DFT results

Mo1 Ni2 Ru1 (P4/mmm); BEEF-vdW; formation energy from the elements: 0.1 eV per atom
Cl2 Se2 Th1 (C2/m); r2SCAN+rVV10; electron effective mass m*: 0.45 m₀
Bi1 S4 Tl2 Y1 (P2/m); r²SCAN; orientationally averaged electronic relative permittivity ε_r,∞: 8.920; static refractive index n(0) averaged over directions: 2.987
BaZrO3 (I4/mcm); HSE; calculated bandgap: 4.7 eV; vs experiment: BaZrO3 (cubic perovskite, Pm-3m): band gap = 5.3 eV
VFeRhPt (Pmmm); r²SCAN (remark: doubtful); formation energy from the elements: -0.5 eV per atom
Ga3PAsSb (P3m1), on the lattice of In3PAsSb; PET-MAD-S 1.6 (machine-learned potential); lowest ω_opt(Γ) (< 0 if imaginary): 36.31 cm^-1
C2 Nb1 V2 (C2/c); r²SCAN; density: 6.487 g/cc; mean nearest-neighbour distance: 2.021 Å; lattice parameter a: 5.228 Å; unit-cell parameter b: 8.790 Å; c: 5.222 Å; conventional-cell β: 111.0 deg
LiKPdH2 (I4mm); PET-OMAD-S (machine-learned potential) (remark: without LO-TO splitting); highest optical phonon frequency at Γ: 1849 cm^-1
C1 Mo2 N2 Zr1 (P3m1); r²SCAN; density: 8.211 g/cc; mean nearest-neighbour distance: 2.171 Å; lattice parameter a: 3.111 Å; c: 7.798 Å; average nearest-neighbor distance at the 6-coordinate Mo site: 2.195 Å
Ba2LaPdO6 (Fm-3m); MACE-MPA-0 (machine-learned potential); lowest ω_opt(Γ) (< 0 if imaginary): -83.80 cm^-1
Ba1 Pd1 Si1 Zn2 (I4mm), [110], [001] shear strain component = +3%; SevenNet-l3i5 (machine-learned potential) (remark: without LO-TO splitting); highest optical phonon frequency at Γ: 230 cm^-1
ordered Ge0.6Si0.4 (R-3m); r²SCAN; formation energy from the elements: 0.0 eV per atom
Co5 Mn1 Pd2 (I4/mmm); AM05 (remark: doubtful: it includes the strain energy of another functional's geometry); formation energy from the elements: 0.1 eV per atom
As3 Ga2 In1 (Cmc21); r²SCAN; atomic volume: 25 A^3/atom
L10 VPt, +1% strain applied along the [001] axis; r²SCAN; lattice parameter a: 2.678 Å; c: 3.925 Å; density: 14.51 g/cc; mean nearest-neighbour distance: 2.678 Å; minimum first-shell distance around Pt: 2.678 Å; d_max from Pt to its first coordination shell: 2.727 Å; vs experiment: unstrained VPt (P4/mmm): a = 2.694, c = 3.88 Å (diffraction)
Mo1 Pt1 Rh2 (Cmmm); GAM; atomic volume: 15 A^3/atom
hexagonal diamond silicon (P63/mmc); LDA (remark: without LO-TO splitting); highest optical phonon frequency at Γ: 508 cm^-1; vs experiment: highest zone-centre phonon = 516 cm⁻¹ (4-layer polytype, powder, Raman at room temperature)
Cu1 Ru1 Ta1 (I4mm); r2SCAN-L; average DOS within approximately ±0.2 eV of the Fermi level: 0.528 states/eV per atom; average Fermi velocity: 1.873 10⁵ m/s
Hf1 Mo2 Ta8 Ti1 (P-1); rev-vdW-DF2; calculated bandgap: 0.0 eV
C1 N1 V1 W1 (Pm); r²SCAN; atomic volume: 10 A^3/atom
Ba1 Cu2 Mg1 P2 (P-3m1), biaxially strained by +1% in the (11-20) plane; PET-MAD-S 1.6 (machine-learned potential); atomic volume: 19 A^3/atom
Ca1 Ge1 S4 Tl2 (I-42m); SCAN+rVV10; formation energy from the elements: -0.9 eV per atom
Al1 Lu2 O6 Y1 (R-3); GGA-PBEsol; hole conductivity effective mass (directional harmonic mean): 2.023 m₀; VRH shear modulus G: 74.21 GPa; E_VRH: 189.9 GPa; C11: 330.4 GPa; C12: 127.0 GPa; C13: 56.31 GPa
I4 In1 K3 (I4/mmm); r²SCAN; lattice parameter a: 7.059 Å; c: 14.16 Å; density: 3.482 g/cc; mean nearest-neighbour distance: 3.528 Å; minimum first-shell distance around In: 3.525 Å; d_max from In to its first coordination shell: 3.530 Å
Ge1 Li2 Pb1 S2 Se2 (Fmm2); PET-OMAD-S (machine-learned potential); formation energy from the elements: -0.8 eV per atom
Cd2 Hg1 S2 Se1 (R3m); HISS+SOC; lowest ω_opt(Γ) (< 0 if imaginary): 30.67 cm^-1
Al1 Pt1 Ti1 (P63/mmc), +2.4% strain applied along the [11-20] axis; r²SCAN; average DOS within approximately ±0.2 eV of the Fermi level: 0.615 states/eV per atom; strain energy: 6.117 meV per atom; longitudinal stress in uniaxial tension (+) or compression (−): 5.260 GPa
S4 Se4 Sn3 Zr1 (P3m1); LDA; calculated smallest direct gap: 0.336 eV
Cd2 Mg1 S3 (P-3m1), biaxially strained by +4.5% in the (0001) plane; AM05; static k value: 38
ordered Mg0.75Hg0.25S (P-43m), -1.5% strain applied along the [001] axis; r²SCAN; strain energy: 0.497 meV per atom; longitudinal stress in uniaxial tension (+) or compression (−): -0.431 GPa
O8 Si2 Ti1 W1 (Imm2); rVV10; magnetic moment per atom: 0.1 μB per atom
Al6 Co1 Ga2 (P-62m); SCAN; average DOS within approximately ±0.2 eV of the Fermi level: 0.258 states/eV per atom